Simulation summary

μ-Nb₆Fe₇, +2% biaxial strain in the (0001) plane, other dimensions held / DFT-PBE / theoretical band gap: 0.00 eV
CuS in P4₂/mmc, at 10 GPa / PBE+D3(BJ) / density of states within about 0.2 eV of the Fermi level: 0.367 states/eV per atom / mean Fermi velocity: 6.523 10⁵ m/s
RuCoPtRh in P4mm / WC / density of states within about 0.2 eV of the Fermi level: 1.187 states/eV per atom / mean Fermi velocity: 3.592 10⁵ m/s / spin polarisation near the Fermi level: -25.46 % / largest spin moment on one atom: 1.453 μB
Ir₂Ni₂SiGe₃ in Pm, +1% biaxial strain in the (001) plane / DFT-PBEsol / lattice constant a: 5.474 Å / lattice constant b: 3.498 Å / lattice constant c: 5.891 Å / density: 11.01 g/cm³ / mean distance to the nearest neighbour: 2.374 Å / shortest distance from Ge to its first shell of neighbours: 2.366 Å
Al2NP in P3m1, at 6 GPa / HSEsol / theoretical band gap: 0.18 eV
CsCl-type CsH in Pm3̄m, +1.5% shear strain between [110] and [001] / DFT-PBE (remark: doubtful) / mean electron effective mass: 0.38 m_e
Si₃C₂Ge in P3m1 / AM05 (remark: doubtful: it includes the strain energy of another functional's geometry) / formation energy: 0.20 eV/atom
FeNi₃B₂ in Fmm2 / PET-OMat-S (machine-learned potential) / volume: 8.8 Å³/atom
Hf₂TaC₃ in Immm / PET-OMAD-S (machine-learned potential) / lowest optical phonon at the zone centre (negative if imaginary): 138.0 cm⁻¹
Cs₂InCuO₂ in C2/m, on the lattice of Cs2AgCuO2 / DFT-PBEsol / bulk modulus: 19 GPa
PbFe2TiO6 in R3, +0.5% biaxial strain in the (0001) plane / PBE+U / net magnetic moment: 0.00 μB/atom
PtMn in P4/mmm, +2% uniaxial strain along [001] / PET-OMat-S (machine-learned potential) (remark: doubtful: it relaxed to a cell whose proportions differ from the given one's by over 8%) / volume: 15.0 Å³/atom; vs experiment: unstrained PtMn (P4/mmm): volume 14.66 Å³/atom (diffraction)
SiGe₂Sb₄ in P2₁/m / PET-OMAD-S (machine-learned potential) / formation energy: 0.31 eV/atom
HfTiZr₂O₈ in I4̄2m, +3% biaxial strain in the (100) plane / DFT-PBEsol / volume: 11.3 Å³/atom
In₂GaBAs₄ in I4̄, -2% biaxial strain in the (100) plane / AM05 / mean electron effective mass: 0.06 m_e
rutile TiO₂, -1% biaxial strain in the (001) plane / DFT-PBEsol / static dielectric constant: 289.4; vs experiment: unstrained TiO2 (rutile, P42/mnm): static permittivity 100 (static)
LaCoMnSi₂ in I4̄m2 / SevenNet-0 (machine-learned potential) / lowest optical phonon at the zone centre (negative if imaginary): 108.1 cm⁻¹
Zr₂CN in P3m1 / RPBE (remark: doubtful: it includes the strain energy of another functional's geometry) / energy relative to the P-3m1 order: -17.22 meV/atom
PdCoNi₆ in R3̄m / EAM (force field) / volume: 11.7 Å³/atom
LaSbFe₂O₆ in R3 / DFT-PBEsol (remark: doubtful: it includes the strain energy of another functional's geometry) / formation energy: -1.85 eV/atom
Nb₄C₃N in Pm3̄m / DFT-PBE (remark: doubtful) / density of states within about 0.2 eV of the Fermi level: 0.381 states/eV per atom
layered LiNiO₂ in R3̄m, -1.5% biaxial strain in the (0001) plane / DFT-PBE (remark: doubtful: the average over energy may be far from the value at the Fermi level itself, and can even change the other way) / density of states within about 0.2 eV of the Fermi level: 0.619 states/eV per atom
HgZnSTe in P3m1, +1.5% biaxial strain in the (0001) plane / DFT-PBEsol / energy relative to the unstrained cell: 3.417 meV/atom / mean in-plane stress, positive in tension: 1.476 GPa
Mg2ZnO3 in P-3m1, +3% biaxial strain in the (0001) plane / PET-OMat-S (machine-learned potential) / volume: 10.3 Å³/atom
CuAl in Pm3̄m, on the lattice of NiAl / DFT-PBEsol / density of states within about 0.2 eV of the Fermi level: 0.273 states/eV per atom / mean Fermi velocity: 8.836 10⁵ m/s
Hf4TaC5 in I4/mmm / MACE-MPA-0 (machine-learned potential) / bulk modulus: 306 GPa
In2B2P3As in Pmm2 / WC / formation energy: 0.07 eV/atom
Fe9PtPd2 in P4/mmm, +1% biaxial strain in the (001) plane, other dimensions held / DFT-PBEsol / mean distance to the nearest neighbour: 2.614 Å / shortest distance from Fe to its first shell of neighbours: 2.611 Å / longest distance from Fe to its first shell of neighbours: 2.631 Å
Ba₂ZrTiO₆ in Fm3̄m, -2% biaxial strain in the (001) plane / rigid-ion Morse (force field) (remark: without LO-TO splitting) / highest zone-center phonon frequency: 900 cm-1
Pb4SnSe5 in I4/mmm, +2% biaxial strain in the (001) plane / PET-OMAD-S (machine-learned potential) / volume: 29.1 Å³/atom
Zn4TeSe3 in P-43m / PBEsol+D3 / mean electron effective mass: 0.10 m_e
TaNi₃Cu₃Ga in Pmmm, -0.8% uniaxial strain along [100] / PET-OMat-S (machine-learned potential) / volume: 12.5 Å³/atom